Compound, Space group, Case, Method, Remark, Result, experimental value
ZrNbGaC, P-6m2, -, r²SCAN, -, phonon-limited resistivity at 300 K 51.0 μΩ cm, -
K2MgZrS4, P2/m, -, vdW-DF3-opt1, -, volume 22.4 Å³ per atom, -
ordered SrMg1.5Cd0.5InSn, C2, -, r²SCAN, -, density of states within about 0.4 eV of the Fermi level 0.245 states/eV per atom; shear modulus (Hill average) 29.39 GPa; Young's modulus (Hill average) 71.70 GPa; highest zone-centre vibration of the computed cell 249.5 cm⁻¹; energy of mixing from SrMg2InSn and SrCd2InSn in the I4mm structure -5.880 meV/atom; Poisson's ratio (Hill average) 0.220, -
Cs3NbSeTe3, R3m, -, r²SCAN, -, hole mass (harmonic mean over directions) 1.212 m_e, -
La2Pb2SO3Cl2, Pm, -, SevenNet-0+D3(BJ) (machine-learned potential), -, bulk modulus 41 GPa, -
VCr3B2, Fmm2, uniaxial strain ε = -0.8% along [001], HSE, -, "density of states within about 0.2 eV of the Fermi level 0.415 states/eV per atom; energy relative to the unstrained cell 0.977 meV/atom; uniaxial stress, positive in tension -4.495 GPa", -
zinc-blende CdTe, F-43m, -, AFQMC, -, bulk modulus 47 GPa, bulk modulus 42.4 GPa (zincblende)
HfGe2Si3N8, R-3m, -, r²SCAN, -, volume 9.7 Å³ per atom, -
ordered ZnSe0.4Te0.6, R3m, -, GGA-PBEsol, doubtful, static dielectric constant 11.5, -
tetragonal silver indium selenide, -, under biaxial strain of +0.5% in the (110) plane, r²SCAN, -, volume 28.2 Å³ per atom, unstrained AgInSe2 (I-42d): volume 27.27 Å³/atom (diffraction)
ordered MgS0.4Te0.6, I-4m2, +5.4% [110]/[001] shear strain, r²SCAN, -, mean distance to the nearest neighbour 2.626 Å; shortest distance from Mg to its first shell of neighbours 2.482 Å; longest distance from Mg to its first shell of neighbours 2.791 Å, -
MgAgAl, Cmcm, on the lattice of MgCuAl, r²SCAN, -, "density of states within about 0.2 eV of the Fermi level 0.264 states/eV per atom; Drude plasma energy (mean over directions) 6.588 eV; resistivity times mean free path, ρλ (mean over directions) 11.99 10⁻¹⁶ Ω m²", -
TiWVC3, P3m1, under biaxial strain of +1% in the (10-10) plane, HSE12s, -, "density of states within about 0.2 eV of the Fermi level 0.358 states/eV per atom; energy relative to the unstrained cell 4.236 meV/atom; mean in-plane stress, positive in tension 7.061 GPa", -
ZrMo3Ga2C2, P3m1, -, SevenNet-l3i5 (machine-learned potential), -, lowest optical phonon at the zone centre (negative if imaginary) 59.14 cm⁻¹, -
CaAl2C2, P-3m1, -, AK13, -, hole mass (harmonic mean over directions) 0.534 m_e, -
Pb3MgS2Se2, R-3m, -, TASK, -, theoretical band gap 1.19 eV, -